When yttrium copper oxide (Y3CuO6) (space group P-1) is calculated with DFT-r2SCAN, the average volume per atom is 12.9 Å^3/atom.

We ran GAM on Cs2AgTlCl4F2 (space group I4/mmm) and found that its average volume per atom is 28.3 Å^3/atom.

We ran r2SCAN+D3(BJ) on Sc2Li intermetallic (space group P21/m) and found that its average volume per atom is 22.0 Å^3/atom.

When Hg3Cd2Se5 (space group R3m) is calculated with optPBE-vdW, the average volume per atom is 30.9 Å^3/atom.

We ran PET-OMAD-S (machine-learned potential) on SiC (space group P3m1) (uniaxial strain ∥ [11-20]: -1.5%) and found that its average volume per atom is 10.2 Å^3/atom. Experimentally, unstrained SiC (R3m) has a volume of 10.33 Å³/atom (diffraction).

When ZrNbAlC (space group P63mc) is calculated with MACE-MPA-0 (machine-learned potential), the average volume per atom is 16.0 Å^3/atom.

When YRhAgZn intermetallic (space group F-43m) is calculated with r2SCAN+D3(BJ), the average volume per atom is 17.6 Å^3/atom.

When Hg2SSe (space group P3m1) is calculated with SCAN+rVV10, the average volume per atom is 27.1 Å^3/atom.

When potassium iodide (KI2) (space group R-3m) is calculated with MACE-MPA-0+D3(BJ) (machine-learned potential), the average volume per atom is 58.7 Å^3/atom.

We ran DFT-HSE06 on tungsten niobium carbide (WNbC2) (space group Pmm2) and found that its average volume per atom is 10.8 Å^3/atom.

We ran DFT-r2SCAN on Rh4Au (space group I4/m) and found that its average volume per atom is 14.4 Å^3/atom.

When TaMo4 intermetallic (space group I4/m) ((001) biaxial strain, ε = +3.6%) is calculated with DFT (LDA), the average volume per atom is 16.2 Å^3/atom.

When rock salt TiC (space group Fm-3m) is calculated with r2SCAN-L, the average volume per atom is 10.2 Å^3/atom. In experiments on it, the volume is 10.13 Å³/atom (diffraction).

We ran r2SCAN+rVV10 on Sr2MnO2Cl2 (space group I4/mmm) and found that its average volume per atom is 18.3 Å^3/atom.

When VSn intermetallic (space group P213) is calculated with DFT-PBEsol, the average volume per atom is 17.3 Å^3/atom.

When Nb5Cr (space group Cmmm) is calculated with DFT-HSE06, the average volume per atom is 16.8 Å^3/atom.

We ran rev-vdW-DF2 on AlBNAs (space group Amm2) and found that its average volume per atom is 16.5 Å^3/atom.

We ran DFT-r2SCAN on Y3PtZn2 intermetallic (space group P-3m1) and found that its average volume per atom is 22.0 Å^3/atom.

We ran SevenNet-l3i5 (machine-learned potential) on GdGaAl3 intermetallic (space group I4mm) and found that its average volume per atom is 19.7 Å^3/atom.

When AuCu4 (space group I4/m) is calculated with DFT-PBEsol, the average volume per atom is 12.5 Å^3/atom.

We ran PET-MAD-S 1.6 (machine-learned potential) on potassium lanthanum lead fluoride (KLaPbF6) (space group P3) and found that its average volume per atom is 15.5 Å^3/atom.

We ran HISS on In3PAsSb (space group P3m1) and found that its average volume per atom is 28.9 Å^3/atom.

We ran DFT-r2SCAN on Sc2ZnIn intermetallic (space group P4/mmm) and found that its average volume per atom is 20.3 Å^3/atom.

When CsLi2SeCl (space group I4mm) is calculated with DFT-HSE06, the average volume per atom is 26.1 Å^3/atom.

We ran SCAN on HfTiMo2 intermetallic (space group Fm-3m) and found that its average volume per atom is 16.6 Å^3/atom.

When Zn2Mn2S3Te (space group Pm) is calculated with HSEsol, the average volume per atom is 21.4 Å^3/atom.

When Ca2Ag intermetallic (space group I4/mmm) is calculated with BEEF-vdW, the average volume per atom is 32.2 Å^3/atom.

We ran PET-OMat-S (machine-learned potential) on manganese iron silicide (Mn2FeSi) (space group Pmmm) and found that its average volume per atom is 10.9 Å^3/atom.

When InGaPSb (space group Pmm2) is calculated with DFT-PBEsol, the average volume per atom is 26.8 Å^3/atom.

We ran DFT-HSE06 on ZrTiPd intermetallic (space group P4/nmm) and found that its average volume per atom is 17.9 Å^3/atom.

We ran PET-OMat-S (machine-learned potential) on InAlPSb (space group Pmc21) and found that its average volume per atom is 27.9 Å^3/atom.

We ran DFT-PBEsol on SrPd2GeP (space group I4mm) and found that its average volume per atom is 18.2 Å^3/atom.